Calculated properties

| crystal | space group | system | experimental value | theory | remark | result |
|---|---|---|---|---|---|---|
| Pb2Fe2OS2F2 | I4/mmm | at 2 GPa | - | hybrid DFT (HSE06) | - | magnetization M 0.89 μB per atom |
| HfSSe | P-3m1 | - | - | rVV10 | - | computed VBM–CBM gap 0.71 eV |
| InVO4 (indium orthovanadate) | F-43m | lattice fixed to that of InTaO4 | unstrained InVO4 (Cmcm): highest zone-centre phonon 918 cm⁻¹ (Raman) | SevenNet-0 (machine-learned potential) | without LO-TO splitting | maximum zone-center phonon frequency (no LO-TO splitting) 839 cm⁻¹ |
| GaAgMg2Se4 | I-42m | - | - | SevenNet-0+D3(BJ) (machine-learned potential) | without LO-TO splitting | maximum zone-center phonon frequency (no LO-TO splitting) 267 cm⁻¹ |
| Sc2AsTe | C2/m | - | - | DFT (r2SCAN) | - | lattice parameter along the a axis 6.896 Å; lattice parameter b 3.983 Å; c 7.065 Å; density ρ 5.293 g/cm3; avg. NN distance r_NN 2.777 Å; average bond length from Te to its 6 closest atoms 2.991 Å |
| SnCdAgCuS4 | I-4 | - | - | hybrid DFT (HSE06) | - | ΔE_f -0.50 eV per atom |
| MoPt2-type Pt2W | - | ε_[100] = -2.25%, uniaxial | - | PET-OMAD-S (machine-learned potential) | - | lowest zone-centre optic mode frequency (negative when imaginary) 107.5 cm⁻¹ |
| Ag4I3Br | I-42m | - | - | HISS | - | computed VBM–CBM gap 2.91 eV |
| Y4PNS2 | P2/m | - | - | hybrid DFT (HSE06) | doubtful: it includes the strain energy of another functional's geometry | ΔE_f -1.99 eV per atom |
| LaYV2O8 | I-4 | -1% biaxial strain in the (100) plane | - | DFT (r2SCAN) | - | static dielectric constant 16.6 |
| Cl (elemental chlorine) | Cmce | at a pressure of 4 GPa | - | HSE06+BSE | - | exciton binding energy (lowest direct state) 1.917 eV; first bright exciton energy E_X 3.584 eV |
| SnAlTi2 | I-4m2 | - | - | hybrid DFT (HSE06) | - | cell volume per atom 17.5 Å^3/atom |